RbFeSe₂ in C2/c, no. 15 / DFT (PBEsol) / largest atomic spin magnetic moment 2.743 Bohr magnetons [lab value: ordered moment 2.66 μB (powder, for Fe, neutron diffraction)]
Zr₂O, film with its surfaces parallel to the (010) planes, around 8 Å in thickness / PBEsol+SOC / mean density of states in a window of roughly ±0.2 eV centred on E_F 1.204 states/eV per atom
CaAg₅ in F4̄3m, no. 216, V_Ag× (16-fold site), 24-atom cell, Ca-rich growth conditions / AM05 (remark: doubtful: a label or description may not fit the structure that was computed) / energy of formation 0.94 eV
tin monoarsenide in I4mm, no. 107 / optB86b-vdW / mean density of states in a window of roughly ±0.4 eV centred on E_F 0.311 states/eV per atom
SrMgSn in Pnma, (010) surface, 4.9 Å film / DFT (PBEsol) / ionization energy 2.13 eV
BaCuGe₃ in I4mm, no. 107 / PET-OMat-S (machine-learned potential) / elastic stiffness constant C44 38.87 GPa / Poisson's ratio (Hill) 0.291 / speed of sound (longitudinal, polycrystalline) 3.886 km s⁻¹ / transverse elastic wave velocity in the polycrystal 2.110 km s⁻¹ / Debye temperature derived from elastic moduli 250.7 K
HfZr₃P₄ in Pm3̄m, no. 221 / HSE06 hybrid DFT / mean density of states in a window of roughly ±0.4 eV centred on E_F 0.376 states/eV per atom
Ga₂Al₅P₇ in R3m, no. 160, Se_P (site 5 of 7), 1/21 substitution / DFT-LDA (remark: doubtful) / total magnetic moment per cell 0.000 Bohr magnetons / largest atomic spin magnetic moment 0.000 Bohr magnetons
TaMoN in Cm, no. 8 / optB88-vdW / mean density of states in a window of roughly ±0.2 eV centred on E_F 0.609 states/eV per atom / Fermi velocity averaged over the Fermi surface 3.679 10⁵ m/s
GaAl₆P₆Sb in Cm, no. 8, Hg_Al (site 4 of 6), 1/18 substitution / r2SCAN meta-GGA / substitution energy E_sub 1.23 eV
Sr₃CaAl₈ in Cm, no. 8, Eu_Sr (next to 12 Al, 1 Ca and 3 Sr), 1/9 substitution / HSE06 hybrid DFT / substitution energy E_sub -0.30 eV
WPt2 in Immm, Sn substituting for Pt, 1 in 18 / HSE06 hybrid DFT / substitution energy E_sub 1.96 eV